Calculations on Te4As3PI4 in P3m1, no. 156 with PET-OMat-S+D3(BJ) (machine-learned potential) yield an elastic stiffness c44 of 6.92 GPa, a frequency of the highest optical mode at Γ in the computed cell of 262.4 1/cm, a ΔH_mix relative to TeAsI (P3m1) and TePI (P3m1) of -0.475 meV/atom and a Voigt-Reuss-Hill Poisson ratio ν_VRH of 0.252.
In experiments on SrTiO3 (Pm-3m), the band gap is 3.2 eV (powder, photoelectrochemical photocurrent spectrum). Calculations on cubic SrTiO3 in Pm-3m with HSEsol yield a calculated band gap E_g of 3.4 eV.
With HSE, we obtain for Ru2Al3 in I4/mmm, no. 139 (-2% uniaxial strain along [100]) a lowest optical-branch frequency at the BZ center (negative for an imaginary mode) of 150.4 1/cm.
With PET-MAD-S 1.6 (machine-learned potential), we obtain for GaAl2N3 in P31m, no. 157 an isotropic average of the lattice thermal conductivity tensor at 300 K of 115.8 W/m-K, a basal-plane (⊥ c) lattice thermal conductivity at T = 300 K of 120.8 W/m-K, a lattice thermal conductivity parallel to c (300 K) of 105.8 W/m-K and an average κ_L at 300 K (isotopically pure) of 120.4 W/m-K.
Calculations on LuAs2O4Cl in P4/mmm, no. 123 with HSE yield a V/N of 14 A^3/atom.
Calculations on MgNbIrNi in F-43m, no. 216 with HSEsol yield a density of states within about 0.2 eV of the Fermi energy of 0.544 states/eV per atom and a mean Fermi velocity ⟨v_F⟩ of 4.565 10⁵ m/s.
With r²SCAN+rVV10, we obtain for ScGeSe3 in Cmc21, no. 36 (+0.5% biaxial strain in the (010) plane) a V/N of 24 A^3/atom.
Calculations on HfAuCuIn in F-43m with r²SCAN+rVV10 yield a ΔE_f of -0.3 eV atom⁻¹.
Calculations on Mg2Cd3Se3Te2 in R3m, no. 160 (-3.6% uniaxial strain along [0001]) with r²SCAN yield a lowest optical-branch frequency at the BZ center (negative for an imaginary mode) of 22.01 1/cm.
With HLE17, we obtain for Ag2CdO4 in I41/a, no. 88 an electron band mass of 2.10 m0.
Calculations on TiPd2Zn in I4/mmm with GGA-PBEsol yield a density of states within about 0.4 eV of the Fermi energy of 0.712 states/eV per atom, a G_H of 64.12 GPa, a Hill Young's modulus E_H of 171.9 GPa, a frequency of the highest optical mode at Γ in the computed cell of 273.6 1/cm and a Voigt-Reuss-Hill Poisson ratio ν_VRH of 0.340.
Calculations on La4Pd2Zn3Ag3 in Fmm2 with rev-vdW-DF2 (remark: doubtful: it includes the strain energy of another functional's geometry) yield a ΔE_f of -0.5 eV atom⁻¹.